MACE-MPA-0 (machine-learned potential) run on CuO (P42/mmc), +1.5% shear strain between [110] and [001] (remark: without LO-TO splitting) finished: highest optical phonon frequency at Γ = 459 cm^-1 [lab value: unstrained CuO (monoclinic tenorite, C2/c): highest zone-centre phonon = 633.5 cm⁻¹ (powder, in situ Raman)]
rigid-ion Morse (force field) run on rutile SnO2, under biaxial strain of +2% in the (110) plane (remark: without LO-TO splitting) finished: highest optical phonon frequency at Γ = 828 cm^-1 [lab value: unstrained SnO2 (rutile, P42/mnm): highest zone-centre phonon = 776 cm⁻¹ (single crystal, B2g, Raman)]
PET-MAD-S 1.6 (machine-learned potential) run on rhombohedral KNbO3 (No. 160) (remark: without LO-TO splitting) finished: highest optical phonon frequency at Γ = 569 cm^-1 [lab value: highest zone-centre phonon = 600 cm⁻¹ (A1(TO) frequency)]
DFT (PBEsol) run on SrCaPBr (No. 123) (remark: without LO-TO splitting) finished: highest optical phonon frequency at Γ = 211 cm^-1
DFT (PBEsol) run on Ga3AlP4 (Pmm2), +1.12% shear strain between [100] and [010] (remark: without LO-TO splitting) finished: highest optical phonon frequency at Γ = 442 cm^-1
DFT (PBE) run on In2O3 (No. 12) (remark: without LO-TO splitting) finished: highest optical phonon frequency at Γ = 612 cm^-1 [lab value: In2O3 (Ia-3): highest zone-centre phonon = 636 cm⁻¹ (at 10 K, by Raman spectroscopy, on a single crystal)]
PET-OMAD-S (machine-learned potential) run on Sc3InAl2N6 (No. 156), at a pressure of 2 GPa (remark: without LO-TO splitting) finished: highest optical phonon frequency at Γ = 693 cm^-1
CHGNet 0.3.0 (machine-learned potential) run on ferroelectric NaNO2, under uniaxial strain of +0.8% in the [010] direction (remark: doubtful: it relaxed to a cell whose proportions differ from the given one's by over 8%; without LO-TO splitting) finished: highest optical phonon frequency at Γ = 1277 cm^-1 [lab value: unstrained NaNO2 (Imm2): highest zone-centre phonon = 1327 cm⁻¹ (powder, Raman)]
DFT (PBEsol) run on YAlO3 (No. 74), +1.5% [001] uniaxial strain, lateral dimensions fixed (remark: without LO-TO splitting) finished: highest optical phonon frequency at Γ = 741 cm^-1
SevenNet-0 (machine-learned potential) run on Li16Sb2N8O (No. 148) (remark: without LO-TO splitting) finished: highest optical phonon frequency at Γ = 684 cm^-1
rigid-ion Morse (force field) run on rock-salt SrO, at a pressure of 20 GPa (remark: without LO-TO splitting) finished: highest optical phonon frequency at Γ = 425 cm^-1 [lab value: SrO (Fm-3m) at ambient pressure: highest zone-centre phonon = 224.2 cm⁻¹ (TO mode)]
MACE-MPA-0 (machine-learned potential) run on MgGeNP (No. 156) (remark: without LO-TO splitting) finished: highest optical phonon frequency at Γ = 636 cm^-1
DFT (LDA) run on Ge3Si7 (Cm) (remark: without LO-TO splitting) finished: highest optical phonon frequency at Γ = 500 cm^-1 [lab value: Ge3Si7 (alloy, Fd-3m): highest zone-centre phonon = 499 cm⁻¹ (film, Raman)]
MACE-MPA-0 (machine-learned potential) run on Ba3Hf2SnO9 (No. 164) (remark: without LO-TO splitting) finished: highest optical phonon frequency at Γ = 729 cm^-1
CHGNet 0.3.0 (machine-learned potential) run on Na2Be2O3 (No. 14) (remark: without LO-TO splitting) finished: highest optical phonon frequency at Γ = 828 cm^-1
MACE-MPA-0 (machine-learned potential) run on GeSc2Te4 (No. 119) (remark: without LO-TO splitting) finished: highest optical phonon frequency at Γ = 186 cm^-1
DFT (PBE) run on β-CsCl (remark: without LO-TO splitting) finished: highest optical phonon frequency at Γ = 88 cm^-1 [lab value: CsCl (Pm-3m): highest zone-centre phonon = 101 cm⁻¹ (film, far-infrared transmission)]
DFT (r2SCAN) run on BaBrI (No. 216) (remark: without LO-TO splitting) finished: highest optical phonon frequency at Γ = 93 cm^-1
MACE-MPA-0 (machine-learned potential) run on RbLi2CuO2 (No. 107) (remark: doubtful: it relaxed to a cell whose proportions differ from the given one's by over 8%; without LO-TO splitting) finished: highest optical phonon frequency at Γ = 618 cm^-1
DFT (PBEsol) run on SnSe2 (No. 122), in the unit cell of SnS2 (remark: without LO-TO splitting) finished: highest optical phonon frequency at Γ = 250 cm^-1
DFT (PBEsol) run on GeBi2S2Te2, sheet, +3.2% uniaxial strain in its plane, at right angles to a shortest lattice vector (remark: without LO-TO splitting) finished: highest optical phonon frequency at Γ = 233 cm^-1
MEAM (force field) run on 9R Li (R-3m), +2% uniaxial strain along [0001], other dimensions held (remark: without LO-TO splitting) finished: highest optical phonon frequency at Γ = 219 cm^-1
DFT (LDA) run on InS (C2/m), +1% biaxial strain in the (010) plane (remark: without LO-TO splitting) finished: highest optical phonon frequency at Γ = 292 cm^-1 [lab value: unstrained InS (Pnnm): highest zone-centre phonon = 317.6 cm⁻¹ (single crystal, 300 K, Raman scattering)]
SevenNet-0 (machine-learned potential) run on rock-salt ScP (remark: without LO-TO splitting) finished: highest optical phonon frequency at Γ = 254 cm^-1
MACE-MPA-0 (machine-learned potential) run on LaSn2TaO6 (No. 12) (remark: without LO-TO splitting) finished: highest optical phonon frequency at Γ = 739 cm^-1
optB88-vdW run on MgCu2-type SrAl2 (No. 227) (remark: without LO-TO splitting) finished: highest optical phonon frequency at Γ = 273 cm^-1
DFT (PBEsol) run on chalcopyrite AgGaSe2 (I-42d), -3.6% biaxial strain in the (001) plane (remark: without LO-TO splitting) finished: highest optical phonon frequency at Γ = 246 cm^-1 [lab value: unstrained AgGaSe2 (I-42d): highest zone-centre phonon = 254.8 cm⁻¹ (Raman scattering)]
DFT (PBEsol) run on Sc3Ga2N5 (No. 71) (remark: without LO-TO splitting) finished: highest optical phonon frequency at Γ = 646 cm^-1
DFT (PBEsol) run on PdSi (No. 198), in the unit cell of CoSi (remark: without LO-TO splitting) finished: highest optical phonon frequency at Γ = 517 cm^-1
rigid-ion Morse (force field) run on Mg2GeSiO6 (No. 146) (remark: without LO-TO splitting) finished: highest optical phonon frequency at Γ = 892 cm^-1
MACE-MPA-0 (machine-learned potential) run on fcc CoH (remark: without LO-TO splitting) finished: highest optical phonon frequency at Γ = 669 cm^-1
PET-OMat-S (machine-learned potential) run on PtNi2Cu4 (No. 160) (remark: without LO-TO splitting) finished: highest optical phonon frequency at Γ = 279 cm^-1